Computed values

[r2SCAN] Na3UF8 (space group I4/mmm): volume = 13.1 Å³/atom
[HSE06] KCN (space group P6_3mc): calculated band gap = 7.07 eV
[r2SCAN] ScOs2Si2 (space group Pbcm): net magnetic moment = 0.00 μB/atom
[r2SCAN] ScCoSn (space group I4/mmm) (remark: the magnetic order is undecided): net magnetic moment = 0.00 μB/atom
[r2SCAN+rVV10] RbNbO3 (space group P4bm): bulk modulus = 103 GPa
[PBE] CaB2O3F2 (space group P31m): density = 3.14 g/cm³, energy above competing phases = 67 meV/atom, cohesive energy = 6.14 eV/atom
[r2SCAN+U+rVV10] AgFeOBr2 (space group Pmmn): volume = 20.0 Å³/atom
[r2SCAN] CaCu5-type GdFe5 (space group P6/mmm): formation energy = 0.00 eV/atom
[r2SCAN] CsLaOs2O7 (space group P4/mmm): density = 7.68 g/cm³, energy above competing phases = 71 meV/atom, cohesive energy = 5.54 eV/atom
[HSE06] Cs2HgF4 (space group I4/mmm): formation energy = -2.27 eV/atom
[PBE] K3Au4 (space group R-3m), compare: mixture: volume in PBE = 30.78 Å³ per atom, formation energy in PBE = -0.321 eV per atom
[r2SCAN+rVV10] Te4Se5 (space group C2): net magnetic moment = 0.00 μB/atom
[r2SCAN+rVV10] Ge2Si7Cl (space group R-3m): density = 2.92 g/cm³, energy above competing phases = 24 meV/atom, cohesive energy = 4.48 eV/atom
[r2SCAN] YAl2Ge (space group P4/mmm): shear modulus = 45 GPa, Young's modulus = 113 GPa
[r2SCAN] Hg4SO4 (space group Cccm): density = 6.79 g/cm³, energy above competing phases = 85 meV/atom, cohesive energy = 2.53 eV/atom
[r2SCAN] IrSi3P3 (space group Cmc2_1): volume = 16.8 Å³/atom
[r2SCAN] NaB3O5 (space group Cc): density = 2.32 g/cm³, cohesive energy = 6.27 eV/atom; vs lab value: (Na2O)0.25(B2O3)0.75 (alloy, amorphous): density 2.266 g/cm³ (annealed glass, batch composition, Archimedes in kerosene)
[HSE06] LaHI2 (space group P6_3/mmc): calculated least direct gap = 4.02 eV
[r2SCAN+U] CsCrCl3 (space group P3_121): volume = 26.6 Å³/atom; vs lab value: CsCrCl3 (P63mc): volume 28.38 Å³/atom (diffraction)
[r2SCAN] Au3In2Sn4 (space group Imm2): bulk modulus = 73 GPa
[r2SCAN] W4B2C3 (space group R-3m): volume = 10.0 Å³/atom
[HSE06] SrTiTeO6 (space group P312): calculated least direct gap = 4.58 eV, density = 4.77 g/cm³, energy above competing phases = -39 meV/atom
[HSE06] Ce2HfO6 (space group I4/mmm): calculated least direct gap = 3.63 eV
[HSE06] LuAl3Se6 (space group P-31c): calculated band gap = 3.98 eV
[PBE0] K2NaInF6 (space group Fm-3m): calculated least direct gap = 8.43 eV, density = 3.42 g/cm³, energy above competing phases = 11 meV/atom
[HSEsol] KAuTe2 (space group C2/m): volume = 35.4 Å³/atom
[PBE] Cu4FeS5 (space group P2): density = 4.40 g/cm³, energy above competing phases = 25 meV/atom, cohesive energy = 3.70 eV/atom, states at Fermi level = 0.66 per eV per atom
[r2SCAN] ordered MnSb0.5As0.5 (space group P-6m2): largest atomic moment = 3.84 μB, magnetisation = 1.11 T, size of the spin polarisation at Fermi level = 5 %, lead of parallel spins over the best other order = 25 meV per magnetic atom
[r2SCAN] Cs2RbPbF6 (space group Fm-3m): density = 4.83 g/cm³, energy above competing phases = 45 meV/atom, cohesive energy = 3.71 eV/atom
[r2SCAN] Sc4Ru7As6 (space group Im-3m) (remark: the magnetic order is undecided): net magnetic moment = 0.03 μB/atom
[r2SCAN] EuY2O4 (space group Fd-3m): net magnetic moment = 0.00 μB/atom
[r2SCAN] Ba2WO5 (space group I4mm): calculated band gap = 4.20 eV; vs lab value: Ba2WO5 (Pnma): band gap 3.9 eV (powder, UV-vis diffuse reflectance)